First-principles data

crystal, space group, case, functional, remark, result, lab value
Li2TiO3, Immm, -, r2SCAN+U, -, formation energy -2.86 eV atom⁻¹, "Li2TiO3 (C2/c): formation enthalpy -1671 kJ/mol (298.15 K, National Bureau of Standards selected value)"
tetragonal MgCdTe2, "P-4m2, #115", -, HSEsol, -, calculated lowest direct bandgap 2.29 eV; calculated Eg^SOC 1.99 eV; ρ 4.84 g/cm3; E_compound − E_competing phases 3 meV per atom, -
hexagonal WO2, "P63/mmc, #194", -, r2SCAN+rVV10, -, ρ 10.60 g/cm3; E_compound − E_competing phases 55 meV per atom; cohesive energy Ec 6.79 eV atom⁻¹, "WO2 (MoO2 type, monoclinic, P21/c): density 10.82 g/cm³ (X-ray); WO2 (P21/c): cohesive energy 6.63 eV per atom (atomization enthalpy at 298 K, from measured heats, thermochemical cycle)"
rhombohedral Ba3Tm2Lu2O9, "R3, #146", -, r²SCAN, -, mean atomic volume 16.2 Å³ per atom, -
Nd2MnTe7, Cmcm, "wavelength: 633, thickness: 10", "r2SCAN+rVV10, for the best-conducting or the mean polarisation", -, lowest plasmon energy (best-conducting or mean polarization) 2.18 eV, -
cubic CaLu2O4, "Fd-3m, #227", temperature: 300, r²SCAN, -, "largest eigenvalue of κ_lat (r2SCAN, phonon BTE, T = 300 K) 14.75 W m-1 K-1; average lattice thermal conductivity κL at 300 K without isotope scattering (Boltzmann transport equation, r2SCAN) 14.78 W m-1 K-1; four-phonon scattering rate of heat-carrying phonons normalized to their total rate at 300 K (Boltzmann equation, r2SCAN functional) 3.4 %; Λ50 at 300 K (phonon BTE, r2SCAN) 168.4 nm; κL along a at 300 K (BTE, r2SCAN) 14.75 W m-1 K-1; b-axis κl at T = 300 K obtained by solving the BTE with the r²SCAN functional 14.75 W m-1 K-1", -
orthorhombic CaIn2Se4, "Cccm, #66", -, r2SCAN+rVV10, -, shear elastic modulus 19 GPa; tensile modulus 48 GPa, -
trigonal Zn2Ti3O8, "P31c, #159", -, r2SCANh, -, calculated band gap 3.81 eV, -
BiCuO2, R-3m, -, r2SCAN+U, -, ρ 7.34 g/cm3; E_compound − E_competing phases 129 meV per atom, -
IrTa3O9, P63, -, r2SCANh, -, calculated lowest direct bandgap 2.86 eV; calculated Eg^SOC 2.53 eV; ρ 9.79 g/cm3; E_compound − E_competing phases 48 meV per atom, -
orthorhombic CdZnO2, "Pna21, #33", -, r²SCAN, -, bulk modulus K 127 GPa, -
tetragonal NaAgF4, "I4/mcm, #140", -, r²SCAN, -, ρ 4.35 g/cm3; E_compound − E_competing phases -87 meV per atom; cohesive energy Ec 3.13 eV atom⁻¹, "density 4.23 g/cm³ (KBrF4 type, powder, X-ray density)"
rhombohedral NaPb2LaSnSe5, "R3m, #160", -, r²SCAN, -, mean atomic volume 29.3 Å³ per atom, -
cubic Ca6Sn2NH, "Fm-3m, #225", (2 2 1) surface plane, r²SCAN, may be polar, surface energy σ 0.90 J/m^2, -
orthorhombic GdB3O6, "Ibam, #72", -, r²SCAN, the magnetic order is undecided, magnetization M 0.00 Bohr magnetons per atom, -
tetragonal BaN4, "I4/mmm, #139", -, GGA-PBEsol, -, formation energy -0.34 eV atom⁻¹, -
monoclinic Ba8Be24O31, "C2, #5", -, r²SCAN, -, ρ 4.36 g/cm3; E_compound − E_competing phases 37 meV per atom; cohesive energy Ec 5.98 eV atom⁻¹, -
hexagonal Ca3Y2As3, "P63/mcm, #193", -, r²SCAN, -, ρ 4.26 g/cm3; E_compound − E_competing phases 139 meV per atom; cohesive energy Ec 4.09 eV atom⁻¹; total density of states (TDOS) at EF 0.62 per eV per atom, -
tetragonal K5MnZrNbO5F6, "P-421m, #113", (1 0 0) surface plane, r2SCAN+U+rVV10, -, surface energy σ 0.87 J/m^2, -
Li4CoCuN2, P6/mmm, -, r2SCAN+rVV10, -, min ω_opt(Γ) over both magnetic orders -140 cm⁻¹, -
tetragonal BaRe2O8, "I-4, #82", -, r²SCAN, -, shear elastic modulus 11 GPa; tensile modulus 28 GPa, -
cubic BaSrHgSn, "F-43m, #216", (3 3 1) surface plane, r²SCAN, -, surface energy σ 0.55 J/m^2, -
trigonal Mg2AgB3, "P-3m1, #164", -, r²SCAN, -, "lowest principal value of ρe-ph at 300 K from the r2SCAN functional 8.58 μΩ cm; resistivity ratio of the least conductive to the most conductive direction at the r2SCAN level 2.99; r2SCAN electron-phonon resistivity at 77 K in the Ziman approximation 0.73 μΩ cm; relative temperature coefficient of the electron-phonon resistivity, d(ln ρ)/dT, at 300 K 0.564 % per K; Drude relaxation time at 300 K (r2SCAN) 17.7 fs; r2SCAN plasma frequency 5.00 eV", -
RbNaNb2Se4, P63/mmc, carriers: electrons, "HSE06 with spin-orbit coupling where it matters, at 300 K", -, "m*_DOS,e (HSE06) 4.06 m_e", -